Simulation summary

Calculations on GaInPSb in R3m (P = 3 GPa) with HSE06@PBE yield a calculated smallest direct gap of 0.827 eV.
Experiment gives unstrained CeO2 (Fm-3m) a volume of 13.19 Å³/atom (295 K, diffraction). Calculations on cubic CeO2 (+4.5% uniaxial strain parallel to [111]) with DFT (r2SCAN) yield a volume of 13.6 Å³/atom.
Calculations on CoNi6Pt in R-3m with PET-OMat-S (machine-learned potential) yield a lowest optical phonon at the zone centre (negative if imaginary) of 57.51 cm⁻¹.
Calculations on CdTe2Zn in P-4m2 (-2.4% (110) biaxial strain) with DFT (r2SCAN) yield a mean electron mass of 0.10 m_e.
With HSE06@PBE, we obtain for CdGeO4Sn2 in Cm a calculated band gap of 1.25 eV.
Calculations on beta-N4Si3 (-0.8% (0001) biaxial strain) with DFT-PBE (remark: doubtful: it includes the strain energy of another functional's geometry) yield an energy relative to the unstrained cell of 9.822 meV/atom.
In experiments on Ni (fcc, Fm-3m), the ordered moment is 0.6 μB (for Ni, 0 K, neutron diffraction). Calculations on Ni in Fm-3m (spins ferromagnetic) with DFT-PBE yield a density of states within about 0.4 eV of the Fermi level of 1.490 states/eV per atom, a spin polarisation near the Fermi level of -65.33 % and a largest spin moment on one atom of 0.664 μB.
With PBE0@PBE, we obtain for Hf5N8Si in F-43m a calculated smallest direct gap of 2.924 eV.